Compound & Symmetry & Method & Remark & Cell volume per atom [Å³ per atom] & observed \\
\hline
PtMnSe4 & P2/m & r2SCAN+rVV10 & not the ground state & 21 & - \\
CdHgSe2 & R3m & PBEsol & - & 28 & - \\
NiZr3 & P4/mmm & rev-vdW-DF2 & - & 19 & - \\
γ-TiCu & P4/nmm & TM & - & 14 & volume 14.22 Å³/atom (diffraction) \\
AgKS4Zn3 & Cm & r2SCAN+rVV10 & - & 21 & - \\
CuMgSi & P4/nmm & r2SCAN & - & 16 & - \\
Pb4S2SeTe & I-4m2 & HSE06 & - & 29 & - \\
As3AlN3P & P3m1 & PBEsol & - & 17 & - \\
GeSY2 & I-42d & BEEF-vdW & - & 32 & - \\
As2Cu3W & P-4m2 & MS-B86bl & - & 15 & - \\
S4Te2Zr3 & P3m1 & r2SCAN+D3(BJ) & - & 25 & - \\
H6IrKNaRb & F-43m & PET-OMat-S+D3(BJ) (machine-learned potential) & - & 14 & - \\
BiK2Na & F-43m & PBEsol & - & 34 & - \\
MoSi3C4 & Cm & GFN1-xTB (tight binding) & - & 12 & - \\
As2B5N2P & Cm & HISS+SOC & - & 10 & - \\
Lu2O4Sr & Cmcm & r2SCAN & - & 14 & - \\